Computed values

LAK predicts that monoclinic BaN3Cl (P2_1/m) has a median ħω of optical transitions of 8.661 eV. Experimentally, RuGe0.5Si0.5 (alloy, P213) has a band gap of 0.2 eV (electrical transport). r²SCAN+SOC predicts that cubic ordered RuGe0.5Si0.5 (Fm-3m) has a calculated E_gap of 0.0 eV. GGA-PBEsol gives Au2Cu3In (P-62m) an enthalpy of formation of 0.0 eV/atom. PET-OMat-S (machine-learned potential) predicts that tetragonal CuMnZr2 (P4/mmm) has a volume per atom of 17 A^3/atom. r²SCAN+D3(BJ) gives the point defect Bi(P) in trigonal HgAsP (P3m1) (1 out of 9) a cell parameter a of 3.463 Å, a lattice parameter c of 7.286 Å, an average bond length at the dopant site (3 nearest neighbors) of 2.786 Å and a per-atom volume change ΔV/V0 of 0.975 %. GGA-PBEsol gives orthorhombic Al6Co5Ir (Cmmm) (remark: without LO-TO splitting) an ω_max(Γ) of 432 cm⁻¹. GGA-PBEsol gives a neutral Hf vacancy (3-fold site) in Hf4ZnN2 (P21/m) (28-atom cell) an average DOS within approximately ±0.4 eV of the Fermi level of 0.412 states/eV per atom. r²SCAN gives the (100) surface plane of monoclinic Mg2B (C2/m) (10.8 Å thick) a calculated E_gap of 0.0 eV. r²SCAN+D3(BJ) gives tetragonal Ti4N3 (I4/mmm) an enthalpy of formation of -1.8 eV/atom. r²SCAN+SOC predicts that the (110) surface plane of cubic InZnLaCa (F-43m) (5.3 Å thick) has an average DOS within approximately ±0.2 eV of the Fermi level of 0.535 states/eV per atom. MACE-MPA-0 (machine-learned potential) predicts that monoclinic Ni3Pd2Mn2Fe (P2/m) (remark: not the ground state) has a volume per atom of 13 A^3/atom. mTASK gives the point defect Vac(Cu)^{×} in hexagonal CuKTe (P-6m2) (supercell of 24 atoms) (remark: doubtful) a M_tot per cell of 0.180 μ_B and a largest single-site spin moment (m_max) of 0.021 μ_B. r²SCAN+rVV10 gives the (001) surface plane of tetragonal CrBr2 (P4_2/mnm) (3.7 Å thick) an ionization potential (IP) of 5.5 eV. BEEF-vdW gives the point defect Zr(Cu) in orthorhombic CuSrO2 (Cmcm) (1 out of 8) an average DOS within approximately ±0.4 eV of the Fermi level of 0.295 states/eV per atom. r²SCAN+D3(BJ)+SOC predicts that the (101) surface plane of tetragonal Al4Ir5Mo (P4/mmm) (11.4 Å thick) has an average DOS within approximately ±0.2 eV of the Fermi level of 0.343 states/eV per atom. r²SCAN gives monoclinic AgPdF4 (P2_1/c) (remark: doubtful: a missing or small moment may come from starting with too little spin, or none) an average DOS within approximately ±0.4 eV of the Fermi level of 0.351 states/eV per atom. optB88-vdW predicts that monoclinic Sn3Ge3Si (Cm) has an average DOS within approximately ±0.4 eV of the Fermi level of 0.088 states/eV per atom. r²SCAN predicts that the (010) surface of RaS2 (C2/c) (7.2 Å film) has an ionization potential (IP) of 3.6 eV. PBEsol+SOC gives the (100) surface plane of orthorhombic Al4Np (Imma) (4.4 Å thick) (remark: not the ground state) a γ_surf of 1.5 J/m2. r²SCAN gives the (010) surface plane of monoclinic ordered Mg0.25Cd0.75S0.5Te0.5 (Cm) (10.9 Å thick) an ionization potential (IP) of 5.9 eV. r²SCAN+rVV10 predicts that the (010) surface plane of orthorhombic NiPt5GeSi2 (Amm2) (5.8 Å thick) has an average DOS within approximately ±0.2 eV of the Fermi level of 0.506 states/eV per atom. HSE predicts that the point defect Ta(V) (site 1 of 2) in monoclinic V2Nb2SrO11 (Cm) (1 out of 4) has a substitution energy of -0.8 eV. PET-OMAD-S (machine-learned potential) predicts that orthorhombic ordered Ba0.5Sr0.5CdHg (Imm2) has a volume per atom of 27 A^3/atom. optB86b-vdW gives Pb2CdSe2Te (Immm) an average DOS within approximately ±0.2 eV of the Fermi level of 0.057 states/eV per atom.